Calculated properties

| compound | symmetry | expt. | theory | result |
|---|---|---|---|---|
| Zr3Fe8Ga | R3m, No. 160 | - | DFT (r2SCAN) | average Bader volume of Zr 14.1 Å^3; average Bader volume of Fe 14.2 Å^3; average Bader volume of Ga 16.3 Å^3 |
| Tb3Pt2Ga9 | Immm | - | DFT (r2SCAN) | plasma frequency ωp 3.99 eV; rms band velocity at the Fermi level 6.33 ×10⁵ m/s; ρλ 20.8 ×10⁻¹⁶ Ω m²; lowest Drude plasma frequency 2.83 eV; largest intraband plasma frequency 4.52 eV; ρλ product along the best axis 16.2 ×10⁻¹⁶ Ω m² |
| Ra4GdMn3O12 | R-3m, No. 166 | - | hybrid DFT (HSE06) | calculated min. direct gap 0.29 eV |
| Rh6AuZn5 | Immm, No. 71 | - | DFT (r2SCAN) | V/N 14 Å³ per atom |
| AcPdPt2Ga2 | P-3m1, No. 164 | - | DFT (r2SCAN) | number of electrons in occupied 6d states per Ac atom 2.0; centre of gravity of the occupied Ac 6d states with respect to the Fermi energy -2.92 eV; number of electrons in occupied 5f states per Ac atom 0.4; centre of gravity of the occupied Ac 5f states with respect to the Fermi energy -2.75 eV; number of electrons in occupied 4d states per Pd atom 9.3; centre of gravity of the occupied Pd 4d states with respect to the Fermi energy -3.11 eV |
| ErP3O9 | Cc | - | DFT (r2SCAN) | E_form -2.7 eV/atom |
| Co2(AsO4)Cl | P21/m | - | r2SCAN+U | average QTAIM charge of Co 1.41 e; average QTAIM charge of As 2.84 e; average QTAIM charge of O -1.25 e; average QTAIM charge of Cl -0.67 e |
| HfPd8Zn2 | C2/m, No. 12 | - | DFT (r2SCAN) | reflectivity for light of wavelength 450 nm 54 %; reflectivity for light of wavelength 550 nm 57 %; reflectivity for light of wavelength 633 nm 59 %; reflectivity for light of wavelength 650 nm 59 % |
| NiSbP | P213, No. 198 | - | DFT (r2SCAN) | imaginary part of the interband dielectric function at 3 eV 25; imaginary part of the interband dielectric function at 5 eV 8.6 |
| Ca2CoWO6 | R3, No. 146 | - | r2SCAN+U | Néel temperature TN 20 K; magnetic transition temperature (MFA) 25 K; paramagnetic Curie–Weiss temperature -29 K; magnon bandwidth W 4.7 meV; maximum spin-wave velocity 3.2 km/s |
| MgAg4Zn3 | P4/mmm, No. 123 | - | DFT (r2SCAN) | V/N 16 Å³ per atom |
| PdGe12Si16P3 | P1, No. 1 | - | DFT (r2SCAN) | E_form 0.0 eV/atom |
| YHf2Zn9 | R-3m, No. 166 | - | DFT (r2SCAN) | Fermi-level density of states 0.46 per eV per atom |
| Cs3Sb2I9 | P63/mmc, No. 194 | Cs3Sb2I9 (P-3m1): volume = 45.73 Å³/atom (diffraction) | r2SCAN+rVV10 | V/N 45 Å³ per atom |
| Mg4Ni2GaAl | P-6m2, No. 187 | - | DFT (r2SCAN) | shortest Ni–Al bond length 2.44 Å; shortest Ni–Ga bond length 2.44 Å; shortest Mg–Ni bond length 2.82 Å |
| MnNi4Zn5 | P4/mmm, No. 123 | - | DFT (r2SCAN) | max. atomic-sphere spin moment ms 3.78 Bohr magnetons |
| Rb3PtH5 | P4/mbm | - | DFT (r2SCAN) | electron effective mass m* 1.10 mₑ |
| Ba2PdGa3 | Pmm2, No. 25 | - | DFT (r2SCAN) | number of electrons in occupied 4p states per Ga atom 2.5; centre of gravity of the occupied Ga 4p states with respect to the Fermi energy -1.98 eV |
| AgV2Br6 | P-31m, No. 162 | - | r2SCAN+U+rVV10 | Fermi-level density of states 0.42 per eV per atom |
| NiPtAu2 | P4mm | - | DFT (r2SCAN) | average Bader volume of Ni 10.1 Å^3; average Bader volume of Pt 16.7 Å^3; average Bader volume of Au 17.2 Å^3 |
| FeGaTeO6 | P-31c | - | r2SCAN+U | shortest Te–O bond length 1.93 Å; shortest Ga–O bond length 1.97 Å; shortest Fe–O bond length 2.07 Å |
| Y2CuAu4Al3 | P-4m2, No. 115 | - | DFT (r2SCAN) | CIELAB lightness L* 80; colour parameter a* 3; yellowness (b*) 20; C*ab 21 |
| YCo2Zn10 | Fmmm | - | DFT (r2SCAN) | Fermi-level density of states 0.32 per eV per atom |
| Ca3Ni3In | Cmcm, No. 63 | - | DFT (r2SCAN) | closest Ni–Ni contact distance 2.34 Å; shortest Ni–In bond length 2.61 Å; shortest Ca–Ni bond length 2.87 Å |